Calculated properties

Within PET-OMat-S (machine-learned potential), RuFe (space group Pm-3m) is found to have a G_H of 91.36 GPa, an E_Hill of 235.0 GPa, a total-energy difference E − E_Cmmm of -94.59 meV atom⁻¹, a Poisson's ratio (Voigt–Reuss–Hill average) of 0.286, a longitudinal acoustic velocity (polycrystalline average) of 5.507 km/s and a speed of sound (shear waves, polycrystal) of 3.014 km/s. Within PET-OMat-S (machine-learned potential), Ga2AlNP2 (space group Imm2, #44) is found to have a G_H of 60.55 GPa, an E_Hill of 150.5 GPa, a Poisson's ratio (Voigt–Reuss–Hill average) of 0.242, a Vickers hardness H_V from an empirical formula of 9.144 GPa, a longitudinal acoustic velocity (polycrystalline average) of 6.741 km/s and a speed of sound (shear waves, polycrystal) of 3.931 km/s. ordered Ge0.125Si0.875 (space group P-43m, #215) was studied in PBEsol, where its G_H equals 60.26 GPa, its E_Hill equals 148.0 GPa, its c11 equals 151.4 GPa, its c12 equals 60.28 GPa and its c44 equals 72.64 GPa. Ga3AsSb2 (space group I-4m2, #119) was studied in r2SCAN+D3(BJ)-ATM, where its G_H equals 38.32 GPa, its E_Hill equals 94.91 GPa, its c11 equals 118.2 GPa, its c12 equals 20.69 GPa and its c13 equals 42.48 GPa. Within PET-OMat-S (machine-learned potential), HfNbVIrO8 (space group Pmmm) is found to have a G_H of 85.74 GPa and an E_Hill of 226.8 GPa. In experiments on MoN (P63mc), the shear modulus is 190 GPa (ultrasonic sound velocities). WC-type MoN (space group P-6m2) was studied in PET-OMAD-S (machine-learned potential), where its G_H equals 123.1 GPa, its E_Hill equals 328.2 GPa, its c11 equals 490.1 GPa, its c12 equals 193.9 GPa, its c13 equals 259.3 GPa and its c33 equals 567.8 GPa. Within PET-OMAD-S (machine-learned potential), Ga2AlSbAs2 (space group P3m1, #156) is found to have a G_H of 32.93 GPa, an E_Hill of 83.07 GPa, a c11 of 107.3 GPa, a c12 of 35.92 GPa, a c13 of 29.16 GPa and a c33 of 118.8 GPa. Co2Pt5RuSi8 (space group Cm, #8) was studied in MACE-MPA-0 (machine-learned potential), where its G_H equals 77.94 GPa, its E_Hill equals 205.7 GPa, its Poisson's ratio (Voigt–Reuss–Hill average) equals 0.320, its longitudinal acoustic velocity (polycrystalline average) equals 5.336 km/s, its speed of sound (shear waves, polycrystal) equals 2.748 km/s and its Debye temperature derived from elastic moduli equals 377.7 K. Within SevenNet-0 (machine-learned potential), YSi2TaO8 (space group I-4m2, #119) is found to have a G_H of 83.35 GPa, an E_Hill of 219.3 GPa, a c11 of 362.9 GPa, a c12 of 61.00 GPa, a c13 of 133.5 GPa and a c33 of 427.4 GPa. Mg2Zn2TeSe3 (space group Fmm2, #42) was studied in PET-OMat-S (machine-learned potential), where its G_H equals 19.79 GPa, its E_Hill equals 51.98 GPa, its Poisson's ratio (Voigt–Reuss–Hill average) equals 0.313, its longitudinal acoustic velocity (polycrystalline average) equals 4.160 km/s, its speed of sound (shear waves, polycrystal) equals 2.170 km/s and its Debye temperature derived from elastic moduli equals 241.4 K. Experimentally, WS2 (P63/mmc) has a Young's modulus of 302.4 GPa (monolayer). Within r2SCAN+rVV10, 2H-tungsten disulphide (space group P6_3/mmc, #194) is found to have a G_H of 43.20 GPa, an E_Hill of 104.7 GPa, a c11 of 256.2 GPa, a c12 of 59.39 GPa and a c13 of 10.06 GPa. Within LDA, ordered Mg0.8Hg0.2Te (space group Imm2, #44) (remark: doubtful: the cell isn't fully relaxed) is found to have a G_H of 13.09 GPa, an E_Hill of 35.26 GPa, a Poisson's ratio (Voigt–Reuss–Hill average) of 0.347, a longitudinal acoustic velocity (polycrystalline average) of 3.459 km/s and a speed of sound (shear waves, polycrystal) of 1.673 km/s. Within WC, CuAu-ordered In0.5Ga0.5P is found to have a G_H of 38.88 GPa, an E_Hill of 98.82 GPa, a c11 of 131.5 GPa, a c12 of 28.86 GPa and a c13 of 54.13 GPa. Within SevenNet-l3i5 (machine-learned potential), NaLiY2S4 (space group Cm) is found to have a G_H of 26.56 GPa, an E_Hill of 66.81 GPa, a Poisson's ratio (Voigt–Reuss–Hill average) of 0.258, a longitudinal acoustic velocity (polycrystalline average) of 5.035 km/s, a speed of sound (shear waves, polycrystal) of 2.876 km/s and a Debye temperature derived from elastic moduli of 341.0 K. Within MACE-MPA-0 (machine-learned potential), PtIrAlAs (space group Pmn2_1, #31) is found to have a G_H of 49.14 GPa and an E_Hill of 133.7 GPa. InAsAlN3 (space group P2_1, #4) was studied in PET-OMat-S+D3(BJ) (machine-learned potential), where its G_H equals 56.45 GPa, its E_Hill equals 147.5 GPa, its Poisson's ratio (Voigt–Reuss–Hill average) equals 0.306, its longitudinal acoustic velocity (polycrystalline average) equals 6.061 km/s, its speed of sound (shear waves, polycrystal) equals 3.203 km/s and its Debye temperature derived from elastic moduli equals 453.2 K.